{"formula": "HZnOF", "sg": "Pnma", "experimental value": "volume = 9.38 Å³/atom (diffraction)", "xc": "SevenNet-l3i5 (machine-learned potential)", "volume [Å³ per atom]": 9.9}
{"formula": "TiLi2K2Se4", "sg": "C222", "case": "+1.5% shear, axes [100] and [001]", "xc": "MS-PBEl", "remark": "doubtful: the cell isn't fully relaxed", "energy relative to the unstrained cell [meV/atom]": 0.294, "shear stress [GPa]": 0.191}
{"formula": "Al2GaHf", "sg": "P4/mmm", "xc": "SG4", "elastic constant C33 [GPa]": 155.8, "elastic constant C44 [GPa]": 64.11, "Drude plasma energy (mean over directions) [eV]": 7.336, "Drude plasma energy (in the basal plane) [eV]": 7.286, "Drude plasma energy (along c) [eV]": 7.435, "resistivity times mean free path, ρλ (mean over directions) [10⁻¹⁶ Ω m²]": 8.791}
{"formula": "HfSnK2Te2Se2", "sg": "P2/m", "xc": "mBEEF", "volume [Å³ per atom]": 31.7}
{"formula": "Al2Ti", "sg": "Cmmm", "experimental value": "volume = 16.09 Å³/atom (diffraction)", "xc": "EAM (force field)", "volume [Å³ per atom]": 16.6}
{"formula": "GaAlP2", "sg": "P3m1", "case": "+2.4% shear strain between [1-100] and [0001]", "xc": "PET-OMAD-S (machine-learned potential)", "mean lattice thermal conductivity at 300 K [W/(m K)]": 42.08, "lattice thermal conductivity across the c axis at 300 K [W/(m K)]": 45.60, "lattice thermal conductivity along the c axis at 300 K [W/(m K)]": 35.06, "mean lattice thermal conductivity at 300 K with a single isotope of each element [W/(m K)]": 43.02}
{"formula": "Zn3La3Si2Ge", "sg": "R32", "xc": "GGA-PBEsol", "bulk modulus [GPa]": 80}
{"formula": "Sr2TiRuO6", "sg": "Fm-3m", "xc": "GGA-PBEsol", "Poisson's ratio (Hill average)": 0.274, "longitudinal speed of sound in a polycrystal [km/s]": 7.419, "transverse speed of sound in a polycrystal [km/s]": 4.139, "elastic Debye temperature [K]": 602.3}
{"formula": "WCaRaBaO6", "sg": "F-43m", "xc": "PBEsol+D3(BJ)", "Poisson's ratio (Hill average)": 0.266, "longitudinal speed of sound in a polycrystal [km/s]": 5.395, "transverse speed of sound in a polycrystal [km/s]": 3.046, "elastic Debye temperature [K]": 413.6}
{"formula": "GaSCl", "sg": "R3m", "xc": "HSE06+D3(BJ)", "computed smallest direct gap [eV]": 3.967}
{"formula": "Zr4CN", "sg": "Cmmm", "case": "(010) biaxial strain, ε = +2%", "xc": "HSE", "volume [Å³ per atom]": 16.9}
{"formula": "SnTiSe4", "sg": "C2/m", "case": "(100) biaxial strain, ε = +1.2%", "xc": "rVV10", "lattice constant a [Å]": 13.50, "lattice constant b [Å]": 3.779, "lattice constant c [Å]": 6.858, "density [g/cm³]": 5.303, "mean distance to the nearest neighbour [Å]": 2.646, "shortest distance from Sn to its first shell of neighbours [Å]": 2.772}
{"formula": "Sr2GeTe5", "sg": "Cm", "xc": "GGA-PBEsol", "energy of formation [eV per atom]": -0.77}
{"formula": "AgAl3", "sg": "Cmcm", "xc": "SevenNet-0 (machine-learned potential)", "volume [Å³ per atom]": 16.7}
{"formula": "CoC2N2S2", "sg": "C2/m", "case": "under 2 GPa", "experimental value": "CoC2N2S2 (C2/m): ordered moment = 3.02 μB (for Co, at 1.5 K, by neutron diffraction, on a powder)", "xc": "HSEsol", "largest spin moment on one atom [μB]": 2.547}
{"formula": "Mg2RhAl3", "sg": "P63/mmc", "xc": "HSE", "remark": "doubtful: it includes the strain energy of another functional's geometry", "energy of formation [eV per atom]": -0.52}
{"formula": "IrNaSe2", "sg": "P-3m1", "xc": "r²SCAN", "volume [Å³ per atom]": 20.5}
{"formula": "InYSe2", "sg": "Amm2", "xc": "GGA-PBEsol", "bulk modulus [GPa]": 66}
{"formula": "InAlRaTe4", "sg": "I222", "case": "uniaxial strain ∥ [100]: +2.4%", "xc": "HSE", "lowest optical phonon at the zone centre (negative if imaginary) [cm⁻¹]": 26.00}
{"formula": "Ni2MnSc", "sg": "P4/mmm", "xc": "r²SCAN", "lattice constant a [Å]": 4.102, "lattice constant c [Å]": 3.283, "density [g/cm³]": 6.532, "mean distance to the nearest neighbour [Å]": 2.627, "mean distance from Ni to its 8 nearest neighbours [Å]": 2.627}
{"formula": "C40 VSi2", "xc": "r2SCAN+SOC", "density of states within about 0.2 eV of the Fermi level [states/eV per atom]": 0.540}
{"formula": "InAl4P3As2", "sg": "R3m", "xc": "r²SCAN", "lattice constant a [Å]": 3.990, "lattice constant c [Å]": 48.88, "density [g/cm³]": 3.441, "mean distance to the nearest neighbour [Å]": 2.402, "shortest distance from In to its first shell of neighbours [Å]": 2.498, "longest distance from In to its first shell of neighbours [Å]": 2.630}
{"formula": "TaRu2Co", "sg": "P4/mmm", "xc": "GGA-PBEsol", "volume [Å³ per atom]": 13.5}
{"formula": "NiRh2Hf", "sg": "P4/mmm", "xc": "r²SCAN", "energy of formation [eV per atom]": -0.69}